DFT results

We ran PBEsol on Ga3PAsSb (Cm) (remark: without LO-TO splitting) and found that its highest-frequency Γ mode without LO–TO splitting is 350 cm-1.
When Cd1 Pb3 Se4 (C2/m) (+3% biaxial strain in the (100) plane) is calculated with PET-MAD-S 1.6 (machine-learned potential), the E_strain is 9.436 meV/atom and the mean in-plane normal stress in the tension-positive convention is 1.840 GPa.
When Nb1 O6 Pb2 Ti1 (P4/mmm) (-2.25% biaxial strain in the (001) plane) is calculated with MACE-MPA-0 (machine-learned potential), the E_strain is 12.81 meV/atom and the mean in-plane normal stress in the tension-positive convention is -7.205 GPa.
When Al3 As3 Ga2 P2 (Imm2) is calculated with PBEsol, the mean atomic volume is 21.8 Å³ per atom.
When Al10 Co2 Cu2 Ir1 (P4mm) (+1% biaxial strain in the (001) plane) is calculated with PBEsol, the cell parameter a is 4.215 Å, the unit-cell parameter c is 13.32 Å, the mass density is 4.959 g/cm³, the ⟨d_NN⟩ is 2.476 Å, the shortest Cu nearest-neighbour distance is 2.497 Å and the longest Cu–X distance (X = first-shell neighbor) is 2.726 Å.
We ran LDA (VWN) on Pt2Si (P-62m) and found that its DOS within ~0.2 eV of E_F is 0.198 states/eV per atom.
We ran PBEsol on Cd4 Pt1 (P4/nbm) and found that its mean atomic volume is 20.9 Å³ per atom.
We ran PBEsol on L12 YAl3 and found that its DOS within ~0.2 eV of E_F is 0.308 states/eV per atom, its Fermi-surface average of v_F is 7.880 10⁵ m/s, its Hill shear modulus is 65.47 GPa, its VRH-averaged elastic modulus E is 154.8 GPa, its C11 is 164.7 GPa and its C12 is 39.48 GPa.
When Rb4HfSe4 (P-43m) is calculated with MACE-MPA-0 (machine-learned potential), the bulk modulus B is 15 GPa.
We ran PBEsol on Cu1 Ni1 Ru1 (P3m1) (on the lattice of CoNiCu) and found that its DOS within ~0.2 eV of E_F is 0.999 states/eV per atom, its direction-averaged ω_p is 6.740 eV, its ħω_p,ab is 7.205 eV, its free-carrier plasma energy in the c direction is 5.698 eV, its product of resistivity and electron mean free path, averaged over directions is 5.812 10⁻¹⁶ Ω m² and its (ρλ)_ab is 5.064 10⁻¹⁶ Ω m².
We ran PBE on a sheet of AlBAs2 and found that its electron affinity (EA) is 3.79 eV.
We ran MS2 on tetragonal Ta5Si3 and found that its DOS within ~0.4 eV of E_F is 0.362 states/eV per atom.
When mcconnellite (CuCrO2) is calculated with PBE (remark: not the ground state), the largest local magnetic moment (spin contribution) is 2.844 Bohr magnetons. Experimentally, it has an ordered moment of 2.8 μB (single crystal, for Cr, 5 K, neutron diffraction).
We ran LDA on In3GaSe3S (P3m1) and found that its hole conductivity effective mass (directional harmonic mean) is 0.135 m₀.
When Cd2 Hg6 S5 Se3 (P3m1) is calculated with Stillinger-Weber (force field), the lowest zone-center optical phonon frequency (negative if imaginary) is 20.65 cm-1.
We ran PBEsol on CrTiCN (R3m) (-1% biaxial strain in the (0001) plane) and found that its strain perpendicular to the (0001) plane is 0.601 %.
We ran CHGNet 0.3.0 (machine-learned potential) on Cd1 Li2 P2 Zn1 (P-4m2) (+1% uniaxial strain along [100]) (remark: without LO-TO splitting) and found that its highest-frequency Γ mode without LO–TO splitting is 298 cm-1.
When C1 In2 O1 Ti4 (P-3m1) is calculated with PBEsol, the formation energy is -1.10 eV atom⁻¹.
When Cu4 Ga4 Gd3 (Cm) is calculated with PBE+U, the largest local magnetic moment (spin contribution) is 6.980 Bohr magnetons.
We ran PBE+D3(BJ) on I1 P1 W1 (P-6m2) (at 8 GPa) and found that its (V − V_0)/V_0 is -7.415 %.
When Ca3 Si8 Sr1 (C222) is calculated with r2SCAN, the mean atomic volume is 21.2 Å³ per atom.
We ran HSE06@PBE on Bi1 Sb1 Se2 Te1 (R3m) (-2% uniaxial strain along [1-100]) (remark: doubtful: the gap is so narrow that the bands may be crossed or inverted) and found that its theoretical direct gap E_g,dir is 0.076 eV. Measurements on unstrained Bi1 Sb1 Se2 Te1 (tetradymite solid solution, R-3m) find a band gap of 0.3 eV (77 K, scanning tunneling spectroscopy).
When N2 Nb1 Ta1 (P3m1) is calculated with PBE, the mean atomic volume is 13.2 Å³ per atom.
When Ba1 Fe1 La2 O6 (R-3) is calculated with PBEsol, the formation energy is -2.58 eV atom⁻¹.
When K1 Nb2 O6 Rb1 (P4/mmm) (-1.6% uniaxial strain along [001]) is calculated with PBEsol, the mean atomic volume is 12.7 Å³ per atom.
We ran PBE on Al2 In3 N6 Sc1 (P31m) (-1.6% uniaxial strain along [11-20]) (remark: without LO-TO splitting) and found that its highest-frequency Γ mode without LO–TO splitting is 667 cm-1.
When Br2 Cl2 Hg1 Mg1 (Cm) is calculated with PET-OMat-S+D3(BJ) (machine-learned potential), the bulk modulus B is 20 GPa.
We ran PBEsol on SnSi7C8 (R3m) and found that its cell parameter a is 3.140 Å, its unit-cell parameter c is 61.85 Å, its mass density is 3.880 g/cm³ and its ⟨d_NN⟩ is 1.894 Å.
We ran PBE on 4H-ZnS (P6_3mc) and found that its theoretical direct gap E_g,dir is 2.045 eV. In experiments on it, the band gap is 3.85 eV (4H).
When ZnAl2Se4 (I-4) (-3% uniaxial strain along [001]) is calculated with HSE06@PBE, the theoretical electronic band gap is 2.97 eV. In experiments on ZnAl2Se4 (I-4), the band gap is 3.52 eV (at 13 K, by optical spectroscopy, on a single crystal).
We ran LDA on Mg4 Sr1 Ti1 (P-6m2) and found that its cell parameter a is 5.852 Å, its unit-cell parameter c is 10.24 Å, its mass density is 2.545 g/cm³ and its ⟨d_NN⟩ is 2.896 Å.
We ran optB88-vdW on As2 Mo1 (C2/m) (started as C2) (remark: doubtful: it includes the strain energy of another functional's geometry) and found that its structural energy difference relative to the C2/m form is 0.05 meV/atom.